First-principles data

Task: estimate the r²SCAN result for rhombohedral GaIn3P4 in R-3m, No. 166 (under 1.5 GPa pressure).
Answer: volume 19.4 Å³/atom

Q: What does HSE06 give for hexagonal CdTe in P6422, No. 181?
A: The volume is 31.4 Å³/atom.
As measured, CdTe (F-43m) has a volume of 34.01 Å³/atom (diffraction).

Q: What does HSE06 give for cubic SnOsTaLi in F-43m, No. 216?
A: The volume is 15.6 Å³/atom.

Q: What does PET-OMat-S (machine-learned potential) give for monoclinic Ga2Au2Pd3 in C2/m, No. 12?
A: The volume is 16.7 Å³/atom.

Task: estimate the PET-MAD-S 1.6 (machine-learned potential) result for orthorhombic GaY3Se2 in Immm, No. 71 (under 6 GPa pressure).
Answer: volume 23.2 Å³/atom

Task: estimate the vdW-DF3-opt2 result for tetragonal IrNb in P4/mmm, No. 123 ((100) biaxial strain, ε = -1.6%).
Answer: volume 15.5 Å³/atom
Experiment gives unstrained IrNb (P4/mmm) a volume of 15.67 Å³/atom (diffraction).

Task: estimate the r²SCAN result for Ti2VPtN in P4/mmm (-1.5% biaxial strain in the (110) plane).
Answer: volume 12.8 Å³/atom

Q: What does LDA give for LiAgCrO4 in I-4 (+3.6% uniaxial strain along [001])?
A: The volume is 13.6 Å³/atom.

Task: estimate the MACE-MPA-0 (machine-learned potential) result for hexagonal Co2Cu3Mo in P-6m2, No. 187.
Answer: volume 12.3 Å³/atom

Task: estimate the r²SCAN result for orthorhombic Al3Rh4Mg in Cmmm, No. 65.
Answer: volume 13.5 Å³/atom

Q: What does r²SCAN give for orthorhombic YGe3 in Cmcm, No. 63 ((100) biaxial strain, ε = +2%)?
A: The volume is 21.2 Å³/atom.

Q: What does LDA give for H4GeNBr3 in R3 (remark: doubtful: it relaxed to a cell whose proportions differ from the given one's by over 8%)?
A: The volume is 17.2 Å³/atom.

Q: What does HSE06 give for rhombohedral Zn4S3Te in R3m, No. 160?
A: The volume is 22.0 Å³/atom.

Task: estimate the r²SCAN result for monoclinic SnAg2BeTe4 in C2, No. 5.
Answer: volume 30.3 Å³/atom

Q: What does SG4 give for Nb2Mo2AgCu3 in P4mm?
A: The volume is 14.9 Å³/atom.

Task: estimate the PBEsol result for cubic In2Ge in Fm-3m, No. 225.
Answer: volume 25.9 Å³/atom

Q: What does PET-OMat-S (machine-learned potential) give for orthorhombic Al6Co5Pt in Cmmm, No. 65 (under 2 GPa pressure)?
A: The volume is 12.0 Å³/atom.

Task: estimate the LDA result for epsilon-Fe3N.
Answer: volume 9.3 Å³/atom
Measurements on Fe3N (P6322) find a volume of 10.58 Å³/atom (diffraction).

Task: estimate the AM05 result for hexagonal Al2Ag3Sr in P6/mmm, No. 191 (under uniaxial strain of +1.5% in the [0001] direction).
Answer: volume 20.3 Å³/atom

Task: estimate the HSE06 result for orthorhombic Cu4RbFr3 in Pmmm, No. 47 ((001) biaxial strain, ε = +1%).
Answer: volume 44.2 Å³/atom

Task: estimate the HSE03 result for tetragonal Pd9Co2Mn in P4/mmm, No. 123.
Answer: volume 14.8 Å³/atom

Task: estimate the optB88-vdW result for tetragonal CSe2 in P42/mnm, No. 136 (under 1.5 GPa pressure).
Answer: volume 26.3 Å³/atom

Task: estimate the PET-OMat-S (machine-learned potential) result for trigonal Sn3In3Au4 in P3m1, No. 156.
Answer: volume 24.7 Å³/atom

Q: What does PET-OMat-S (machine-learned potential) give for tetragonal CoVGe in P4/nmm, No. 129?
A: The volume is 14.7 Å³/atom.